Calculated properties

Crystal & Space group & System & Theory & Remark & Result & experiment \\
\hline
hexagonal Ir$_{6}$Ge$_{2}$Si & P$\bar{6}$ & - & r2SCAN & - & volume per atom 14.6 Å3/atom & - \\
rhombohedral AuPt & R$\bar{3}$m & lattice parameters set to PtPd values & LDA & - & lowest ω$_{opt}$(Γ) (< 0 if imaginary) 91.25 1/cm & - \\
orthorhombic Pd$_{3}$Co$_{2}$MnTi$_{3}$Zr$_{3}$ & Cmm2 & - & SevenNet-l3i5 (machine-learned potential) & - & volume per atom 16.2 Å3/atom & - \\
cubic InZnSc & F$\bar{4}$3m & - & PBEsol & - & elastic constant C$_{44}$ 46.97 GPa; polarization-averaged intraband plasma energy 2.083 eV; ρ × λ (directional average) 45.21 10⁻¹⁶ Ω m²; Hill-averaged Poisson ratio 0.248; aggregate compressional wave velocity V$_{P}$ 4.749 km/s; aggregate shear-wave velocity V$_{S}$ 2.750 km/s & - \\
rhombohedral Zn$_{4}$BeTe$_{5}$ & R3m & - & PBEsol & - & hole effective mass (harmonic mean over directions) 0.221 m_e; G$_{VRH}$ 26.10 GPa; Young's modulus (Voigt–Reuss–Hill average) 67.10 GPa; elastic constant C$_{11}$ 90.87 GPa; elastic constant C$_{12}$ 34.33 GPa & - \\
tetragonal CdAs$_{2}$ & I4$_{1}$22 & - & optPBE-vdW & - & lowest ω$_{opt}$(Γ) (< 0 if imaginary) 39.75 1/cm & - \\
rhombohedral Cd$_{2}$NH & R$\bar{3}$m & - & vdW-DF3-opt1 & - & lowest ω$_{opt}$(Γ) (< 0 if imaginary) -545.7 1/cm & - \\
orthorhombic GaRhS & Pmn2$_{1}$ & uniaxial [010] strain of -2% & PBEsol & - & calculated min. direct gap 0.612 eV & - \\
tetragonal ZnRuNbHf & I4/mmm & - & optB88-vdW & - & N(E) within ~0.2 eV of E$_{F}$ 0.784 states/eV per atom & - \\
trigonal BiNb$_{2}$Li$_{3}$O$_{9}$ & P$\bar{3}$m1 & - & PBEsol & - & heat of formation -1.99 eV per atom & - \\
orthorhombic AlHf$_{2}$Si$_{2}$ & Immm & - & SG4 & - & volume per atom 16.4 Å3/atom & - \\
B19 RhMo & - & uniaxial [010] strain of +2.4% & PET-OMAD-S (machine-learned potential) & - & volume per atom 14.4 Å3/atom & - \\
Mo2IrNi & I4/mmm & - & PBEsol & without LO-TO splitting & highest optical phonon frequency at Γ 226 1/cm & - \\
rhombohedral SnGeSeTe & R3m & ε$_{biax}$ = -1.5% in the (0001) plane & WC & - & calculated band gap E$_{g}$ 0.16 eV & - \\
tetragonal Al$_{3}$Ga$_{2}$N$_{5}$ & I4/mmm & at 4 GPa & LAK & - & calculated band gap E$_{g}$ 3.08 eV & Al0.6Ga0.4N (alloy, wurtzite, P63mc): band gap = 4.72 eV (film, 295 K, optical transmission) \\
orthorhombic CsO & Cmce & uniaxial [010] strain of +2.25% & DD-r2SCANH+SOC & - & calculated min. direct gap 4.806 eV & - \\
monoclinic Sn$_{2}$Ca$_{3}$SrO$_{8}$ & Pm & - & MACE-MPA-0 (machine-learned potential) & - & K$_{0}$ 113 GPa & - \\
rhombohedral TiBaO$_{3}$ & R3m & - & PBEsol & - & calculated min. direct gap 2.615 eV & TiBaO3 (tetragonal, P4mm): smallest direct gap = 3.13 eV (single crystal, 298 K, from k^2 extrapolation, optical absorption edge) \\
orthorhombic Hf$_{2}$PbCaO$_{6}$ & Imm2 & ε$_{biax}$ = +2% in the (100) plane & r2SCAN & - & volume per atom 13.7 Å3/atom & - \\
tetragonal TiGeSi & P4/mmm & lattice parameters set to WGeSi values & vdW-DF2 & - & N(E) within ~0.2 eV of E$_{F}$ 0.999 states/eV per atom & - \\
ζ′-SnAu$_{5}$ & - & at 5 GPa & r2SCAN+rVV10 & - & N(E) within ~0.2 eV of E$_{F}$ 0.250 states/eV per atom & - \\
monoclinic Fr$_{3}$At$_{2}$IBr$_{3}$Cl$_{3}$ & Cm & - & HSEsol & - & calculated band gap E$_{g}$ 2.85 eV & - \\
rhombohedral AlInPSb & R3m & - & r2SCAN & - & N(E) within ~0.2 eV of E$_{F}$ 0.025 states/eV per atom & - \\
tetragonal TiCdK$_{2}$O$_{4}$ & I$\bar{4}$ & - & MACE-MPA-0 (machine-learned potential) & doubtful: it relaxed to a cell whose proportions differ from the given one's by over 8% & elastic constant C$_{44}$ 24.16 GPa; Hill-averaged Poisson ratio 0.359; aggregate compressional wave velocity V$_{P}$ 4.090 km/s; aggregate shear-wave velocity V$_{S}$ 1.917 km/s; Debye temperature (elastic) 242.4 K & - \\